Calculated properties

compound; symmetry; system; theory; result; measured
stannite Cu2ZnGeSe4; I-42m; -; GGA-PBEsol; ΔH_f -0.34 eV per atom; -
NaLiZnS2; P3m1; +1.5% isotropic strain within the (0001) plane; HSE06; "calculated E_g^dir 2.914 eV; directional harmonic mean hole mass ⟨1/m_h*⟩⁻¹ 0.758 m₀"; unstrained NaLiZnS2 (alloy, P-3m1): band gap 3.41 eV (UV-Vis transmission)
Ga6NP4As; P3m1; -; SevenNet-l3i5 (machine-learned potential); "elastic stiffness c44 31.81 GPa; polycrystalline Poisson's ratio ν (Hill average) 0.304; hardness (Vickers, empirical estimate) 5.124 GPa; longitudinal sound velocity v_l (polycrystalline) 5.207 km/s; transverse elastic wave velocity in the polycrystal 2.762 km/s; elastic-constant Debye temperature T_D 340.6 K"; -
Hf2Zr2C3O; R-3m; under 15 GPa; MACE-MPA-0 (machine-learned potential); volume 12.0 Å³/atom; -